Formula; Space group; Case; experimental value; Functional; Remark; Result
YAl2Ge2; P-3m1; -; -; PBE; -; mean density of states in a window of roughly ±0.2 eV centred on EF 0.307 states/eV per atom
VIrSi2; Pmc21; -; -; MACE-MPA-0 (machine-learned potential); -; bulk modulus 174 GPa
ZrTiMo2Si4; Pmm2; +1% uniaxial strain along [001]; -; r2SCAN; -; "a-axis length 3.043 Å; lattice parameter b 7.816 Å; length of lattice vector c 5.331 Å; density 5.808 g cm⁻³; average nearest-neighbor distance 2.569 Å; shortest center-to-vertex distance in the Mo coordination polyhedron 2.496 Å"
YIn2GaN4; I4/mmm; -; -; PBEsol; doubtful: it includes the strain energy of another functional's geometry; formation energy per atom -0.36 eV atom⁻¹
Co4Hf4Si7; I4/mmm; +2% uniaxial strain along [001]; -; PBEsol; -; computed band gap 0.00 eV
α-Mg3Sb2; -; -; formation enthalpy = -300.1 kJ/mol, or -0.6221 eV/atom; PET-MAD-S 1.6 (machine-learned potential); -; formation energy per atom -0.50 eV atom⁻¹
CaF2; P42/mnm; -; CaF2 (Fm-3m): smallest direct gap = 12.1 eV (far-UV reflectance); vdW-DF; -; computed direct band gap 6.719 eV
GeCrTe3; -; sheet; -; rSCAN; -; electron affinity 4.61 eV
PdPtGeSi; P4mm; -; -; SevenNet-l3i5 (machine-learned potential); doubtful: it relaxed to a cell whose proportions differ from the given one's by over 8%; formation energy per atom -0.43 eV atom⁻¹
RuRh2Ni3Al6; Pmm2; -; -; r2SCAN; -; mean density of states in a window of roughly ±0.4 eV centred on EF 0.400 states/eV per atom
PtHg3Se3Te; P4/mmm; -; -; RPBE; -; formation energy per atom -0.03 eV atom⁻¹
Cu2CdSiSe4; I-4; -; -; PET-MAD-S 1.6 (machine-learned potential); -; atomic volume 22.5 A^3/atom
rock salt ZrN; Fm-3m; +1.5% uniaxial strain along [001]; unstrained ZrN (Fm-3m): band gap = 0 eV (a metal, no gap); PBEsol; -; computed band gap 0.00 eV
GdMnO3; R-3c; -; -; PBE; not the ground state; "density 7.470 g cm⁻³; average nearest-neighbor distance 2.051 Å; a-axis length 5.533 Å; length of lattice vector c 13.09 Å; mean distance d_avg of the 3 nearest atoms from the Gd site 2.278 Å"
ordered W0.5Mo0.5; Cmmm; +0.75% biaxial strain in the (010) plane; -; EAM (force field); -; atomic volume 16.0 A^3/atom
AgScO2; P4/mmm; -; -; LDA; -; atomic volume 13.1 A^3/atom
corundum-type Mg4Ta2O9; P-3c1; -; -; MACE-MPA-0 (machine-learned potential); -; formation energy per atom -2.99 eV atom⁻¹
In3Li5O4; Pm; -; -; PBEsol; -; "density 4.285 g cm⁻³; average nearest-neighbor distance 1.910 Å; a-axis length 5.052 Å; lattice parameter b 6.134 Å; length of lattice vector c 6.042 Å; lattice parameter β (conventional cell) 113.5 degrees"
Ba2SnTiO6; Fm-3m; -1% uniaxial strain along [001]; -; PBEsol; -; "density 6.706 g cm⁻³; average nearest-neighbor distance 2.158 Å; shortest center-to-vertex distance in the Sn coordination polyhedron 2.062 Å; longest Sn bond length in the first coordination shell 2.087 Å; average transverse strain 0.260 %"
YNbO4; Cmmm; -; -; PBEsol; -; bulk modulus 182 GPa
InGa2AlSb4; R3m; -3% uniaxial strain along [0001]; -; PBEsol; -; "strain-induced change in total energy 7.335 meV per atom; uniaxial tensile stress (negative in compression) -2.475 GPa"
Ge4SSe2Te; Pm; Pm order with 67% unlike pairs; -; rev-vdW-DF2; -; "a-axis length 4.486 Å; lattice parameter b 3.915 Å; length of lattice vector c 10.97 Å; density 5.241 g cm⁻³; average nearest-neighbor distance 2.564 Å"
Cd4Al6O12S; I-43m; -; -; HSE06@PBE; -; computed band gap 4.22 eV
TaW6Mo; R-3m; -; -; r2SCAN; -; atomic volume 16.1 A^3/atom